We ran PBEsol on MoRuSi in F-43m, #216 and found that its density is 7.847 g/cm3, its average nearest-neighbour interatomic distance is 2.492 Å, its unit cell dimension a is 5.754 Å and its Mo-site bond length averaged over the 4 nearest neighbours is 2.492 Å.

We ran PBEsol on HfCu2In in Fm-3m, #225 and found that its density is 11.11 g/cm3, its average nearest-neighbour interatomic distance is 2.733 Å, its unit cell dimension a is 6.311 Å and its Hf-site bond length averaged over the 8 nearest neighbours is 2.733 Å. In experiments on it, a = 6.351 Å (single crystal, single-crystal X-ray diffraction).